Simulation summary

Within DD-RSH-CAM with spin-orbit coupling, HgI2 in I-42d is found to have a calculated difference between the lowest direct and fundamental band gaps (E_dir − Eg) in DD-RSH-CAM of 0.00 eV. Within DFT-r2SCAN, BeAs in P21/m is found to have a D_calc of 4.26 g cm⁻³, an energy above the convex hull of competing phases of 3 meV atom⁻¹ and an E_coh per atom of 3.53 eV per atom. ThO(CO3) in Amm2 was studied in r2SCAN+rVV10, where its E_form equals -2.85 eV per atom. Li2AgBr2Cl in P-3m1 was studied in DFT-r2SCAN, where its average volume per atom equals 20.8 Å³/atom. Within r2SCAN+rVV10, Rb2Au3Tl in Pmma is found to have a width of the hyperbolic energy window of 0.00 eV, a CIELAB chroma C*ab of 3, a CIELAB lightness of 78, an a* of 1, a yellowness (b*) of 3 and a plasma energy (minimum over polarisation directions) of 1.54 eV. HfTa15O35 in Pm was studied in DFT-r2SCAN, where its net spin moment equals 0.00 μ_B/atom. Within DFT-HSE06, Cs3Sn2Br9 in P63mc is found to have a calculated band-gap energy of 0.97 eV. Within r2SCAN, of the electrons alone, at long wavelengths, KSn4(PO4)3 in F-43c is found to have an optical anisotropy Δn of 0.000 and a refractive index of 1.871. Within DFT-HSE06, Na2TiTeO6 in R3 is found to have a high-frequency dielectric constant ε∞ of 3.32, a wavenumber of the lowest optical phonon at the Γ point of 159 cm^-1 and a highest zone-centre vibrational frequency including the LO shift of 765 cm^-1. Within r2SCAN+rVV10, for the best-conducting or the mean polarisation, rock-salt YSe in Fm-3m is found to have an Epl of the lowest plasmon mode (best-conducting or average polarization) of 2.80 eV. LiCa2SbTe4 in I4/mmm was studied in rev-vdW-DF2, where its average volume per atom equals 30.4 Å³/atom. NaAlSe2 in I-42d was studied in DFT-HSE06, where its calculated band-gap energy equals 3.69 eV. Within PBEsol, at 300 K with vibrations, TbNbO4 in C2/c is found to have an atomic volume at 300 K with phonon contributions (PBEsol) of 12.34 Å³/atom. Experiment gives it a volume of 12.99 Å³/atom (296 K, diffraction). SrTiO3 in R-3c was studied in DFT-HSE06, where its net spin moment equals 0.00 μ_B/atom. Within DFT-r2SCAN, Li2ZrN2 in P-3m1 is found to have a D_calc of 4.37 g cm⁻³ and an E_coh per atom of 5.00 eV per atom. Within DFT-r2SCAN, NaTaWB6 in R-3m is found to have a net spin moment of 0.00 μ_B/atom.